Simulation summary

Q: What does DFT-PBEsol give for Ba2ZnSb2 (space group Cmc21)?
A: The volume is 35.0 Å³ per atom.
Experiment gives Ba2ZnSb2 (Ibam) a volume of 35.37 Å³/atom (200 K, diffraction).

Task: estimate the MEAM (force field) result for FeCo4Ni3 (space group R3m, #160).
Answer: volume 11.1 Å³ per atom

Task: estimate the WC result for PbGe3SSe3 (space group Cm, #8).
Answer: volume 22.9 Å³ per atom

Task: estimate the DFT-PBEsol result for Nb2Cu4AlGa (space group P4/mmm, #123).
Answer: volume 13.7 Å³ per atom